Calculated properties

compound  symmetry  case  experimental value  functional  remark  computed band gap [eV]
Sr2CrO3H  #71  -  -  HSE06  not the ground state; doubtful  1.9
1T-titanium disulphide  -  -  band gap 0.17 eV (1T)  sX-LDA  -  0.4
Mn5Fe2Pt7  P4/mmm  -  -  PBEsol+DMFT  not the ground state  0.0
Zn5In2S8  I-4m2  -1.6% uniaxial strain along [110]  unstrained Zn5In2S8 (P3m1): band gap 2.88 eV (powder, diffuse reflectance)  GGA-PBEsol  -  1.6
lanthanum gallium oxide  #221  -  LaGaO3 (orthorhombic perovskite, Pnma): band gap 4.4 eV  HSE06  -  4.8
ScSiGe  #63  -  -  r2SCAN+rVV10  -  0.0
Pt5Au  #123  -  -  HSE03  -  0.0
Cd7Se3Te4  R3m  -  -  HSE06  -  1.0
TiAlO3  Pnma  -  -  r²SCAN  -  0.0
Y2Ni4AlGe3  #115  +1.5% [100] uniaxial strain  -  HSE06  -  0.0
copper(II) hexafluorozirconate  #14  -  -  r²SCAN  -  0.5
CoNi3GeSi3  #146  -  -  HSE06  -  0.0
Mg3Sn3Se2Te4  #12  -  -  HSE06  -  0.3
BaPt  #194  -  -  HISS  -  0.0
carbon dioxide  #136  external pressure of 2 GPa  -  LDA  -  6.8
NaLaIn2Cl6  #146  -  -  HSE06  -  4.7
BaPtCdGa2  #119  -2.25% [110] uniaxial strain  -  HSE06  -  0.0
CuAg3Hg2Si2S8  #1  external pressure of 1 GPa  -  HSE06  -  1.7
La4NbAs2Te  P2/m  on the lattice of La4SbAs2Te  -  HSE06  -  0.0
Ga5Al3TeSe7  #156  -  -  TASK  -  1.3
ErZnSn  #194  -  -  HSE06  -  0.0
SnB2VO6  #148  -  -  GGA-PBEsol  -  0.0
silver gallium disulfide  #156  +3% uniaxial deformation along [11-20], cell otherwise fixed  unstrained AgGaS2 (I-42d): band gap 2.62 eV (298 K)  GGA-PBEsol  -  0.6
C16H8F6O6S2  #2  external pressure of 1.5 GPa  -  GW (G₀W₀@PBE)  -  3.7
MgAg2TeSe4  #74  under biaxial strain of +1% in the (010) plane  -  LDA  -  0.0
C4H6N2S4  P-1  at 1 GPa  -  rVV10  -  0.9
MoPt5  #123  -  -  GGA-PBEsol  -  0.0
V3NP  #140  keeping the Cr3NP lattice  unstrained V3NP (filled Re3B type, Cmcm): band gap 0 eV (a metal, no gap)  HSE06  -  0.0
Zr5Ru4In  P4/mmm  +1.2% uniaxial strain along [100]  -  HSE06  -  0.0
Sr2SiGeH12  #166  -  -  HSE06  -  2.1
Zr3Pt2NiGe3  #156  -  -  GGA-PBEsol  -  0.9
Mg2AgGaSeS3  #8  -  -  MN12-SX  -  3.1